Simulation summary

Within GGA-PBE, CdZn2In2O6 (cadmium zinc indium oxide) in R3m, rhombohedral is found to have an a of 3.493 Å and a lattice parameter c of 43.67 Å. A substitutional zinc impurity at the aluminum site (6-fold site) in Al2O5Si in Pnnm, orthorhombic (1/8 substitution) was studied in r²SCAN, where its a equals 7.823 Å, its cell parameter along the b axis equals 7.935 Å, its lattice parameter c equals 5.595 Å, its average distance from the dopant site to its 6 nearest neighbors equals 2.049 Å and its per-atom volume change ΔV/V_0 equals 1.717 %. Within GGA-PBEsol, Cd substituting for Re in ReSi in P213 (1 in 16) is found to have an a of 4.784 Å, an average distance from the dopant site to its 13 nearest neighbors of 2.788 Å and a per-atom volume change ΔV/V_0 of 1.271 %. L10 NiFe in P4/mmm was studied in GGA-PBEsol, where its a equals 2.474 Å and its lattice parameter c equals 3.524 Å. Experimentally, NiFe (P4/mmm) has a = 2.533, c = 3.582 Å (diffraction).